r2SCAN run on Y₃Rh₂Ge (C2/c) finished: mean atomic volume = 21.9 Å³ per atom
PBEsol run on Co2Ti4N3 (P4/mmm) finished: mean atomic volume = 10.2 Å³ per atom
r2SCAN run on Sr2HfZn (I4/mmm) finished: mean atomic volume = 31.7 Å³ per atom
r²SCAN+rVV10 run on CuPtS₂ (P4̄m2) finished: mean atomic volume = 17.7 Å³ per atom
r²SCAN+rVV10 run on CrMnAsF (P2/m) finished: mean atomic volume = 14.6 Å³ per atom
r²SCAN+D4 run on P₄S₁₀ (Cc) finished: mean atomic volume = 29.9 Å³ per atom
r²SCAN+rVV10 run on Bi2InTe3 (R-3m) finished: mean atomic volume = 36.1 Å³ per atom
r²SCAN+rVV10 run on Cu3SiTe (P1) finished: mean atomic volume = 17.8 Å³ per atom
r2SCAN run on Sc₃GaO₄ (P3̄) finished: mean atomic volume = 12.8 Å³ per atom
r2SCAN run on thiospinel MgTi₂S₄ finished: mean atomic volume = 19.8 Å³ per atom
r2SCAN run on ZrSnGe (I4₁/amd) finished: mean atomic volume = 20.6 Å³ per atom
r²SCAN+U run on CuFeO2 (I213) finished: mean atomic volume = 15.1 Å³ per atom; vs observed: CuFeO2 (R-3m): volume = 11.41 Å³/atom (diffraction)
r2SCAN run on Al4Si3 (P-4m2) finished: mean atomic volume = 18.0 Å³ per atom
r²SCAN+rVV10 run on Ru₂P₂Se (Pmn2₁) finished: mean atomic volume = 15.3 Å³ per atom
r²SCAN+U run on NiFe₂SiO₆ (Cmcm) finished: mean atomic volume = 10.2 Å³ per atom
r²SCAN+rVV10 run on ScVMoO₇ (Pnma) finished: mean atomic volume = 18.4 Å³ per atom
optB86b-vdW run on SbTeS (C2/m) finished: mean atomic volume = 29.1 Å³ per atom
HSE06 run on Li₂FeP₄O₁₂ (Pnna) finished: mean atomic volume = 12.2 Å³ per atom
r2SCAN run on Au₂Si₃Bi (P1̄) finished: mean atomic volume = 22.3 Å³ per atom
r2SCAN run on BaZn₂S₃ (Cmc2₁) finished: mean atomic volume = 24.6 Å³ per atom
r2SCAN run on SrTaSO7 (P-1) finished: mean atomic volume = 14.5 Å³ per atom
r2SCAN run on Nb₂FeCo (P2/c) finished: mean atomic volume = 14.8 Å³ per atom
r2SCAN run on Hf₄PtSi₅ (P4/m) finished: mean atomic volume = 16.3 Å³ per atom
r²SCAN+U run on Ru₂VO₄F₂ (P4₂/mnm) finished: mean atomic volume = 10.9 Å³ per atom
r2SCAN run on Sr2RuIO6 (P-1) finished: mean atomic volume = 15.3 Å³ per atom
r²SCAN+U run on Cu₂RhO₂F (P1̄) finished: mean atomic volume = 11.9 Å³ per atom
r²SCAN+rVV10 run on Sn₃SiO₅ (P2/c) finished: mean atomic volume = 15.4 Å³ per atom
r2SCAN run on Gd₂CrNiSi₄ (Pmmn) finished: mean atomic volume = 17.1 Å³ per atom
r²SCAN+rVV10 run on Mo₅O₁₄Cl₂ (Cm) finished: mean atomic volume = 14.6 Å³ per atom
r2SCAN run on CaMg3Nb5 (P4/nmm) finished: mean atomic volume = 21.4 Å³ per atom
r2SCAN run on Sr₃N₂ (R3̄c) finished: mean atomic volume = 22.5 Å³ per atom
r2SCAN run on MnSiN₂ (Pna2₁) finished: mean atomic volume = 10.7 Å³ per atom; vs observed: volume = 10.83 Å³/atom (diffraction)